C₃Si₅ in Pmm2
functional: GGA-PBEsol
volume: 12.8 A^3/atom

germanium monoselenide (GeSe) in P6₃mc
functional: r²SCAN+rVV10
volume: 28.0 A^3/atom
experimental value: GeSe (Pnma): volume = 22.57 Å³/atom (diffraction)

Sr2Pd3ZnGe4 in P-4m2
functional: SevenNet-l3i5 (machine-learned potential)
volume: 20.5 A^3/atom

MoPd₄ in R-3m
functional: r²SCAN
volume: 15.0 A^3/atom

La₂Pd₄Al₃Si in P-4m2
functional: GGA-PBEsol
volume: 18.9 A^3/atom

Zn2Ge in Fm-3m
functional: r²SCAN
volume: 17.7 A^3/atom

Nb₄Ru₄CN₃ in P-1
functional: GGA-PBEsol
volume: 11.8 A^3/atom

Ba₂CdUO₆ in Fm-3m
functional: CHGNet 0.3.0 (machine-learned potential)
volume: 16.7 A^3/atom

Sr₂Cr₃O₃S₂ in Pbam
functional: PET-OMat-S (machine-learned potential)
volume: 16.3 A^3/atom

rhombohedral BiAlO₃ in R3c, -0.5% equibiaxial strain in (11-20)
functional: GGA-PBEsol
volume: 10.9 A^3/atom

indium sulphide (In₂S₃) in Cc, -1.5% uniaxial strain parallel to [010]
functional: MACE-MPA-0 (machine-learned potential)
volume: 27.1 A^3/atom
experimental value: unstrained In2S3 (R-3c): volume = 21.83 Å³/atom (diffraction)

SrGe₂P₂ in R-3m, +1.5% uniaxial strain parallel to [0001]
functional: rev-vdW-DF2
volume: 22.5 A^3/atom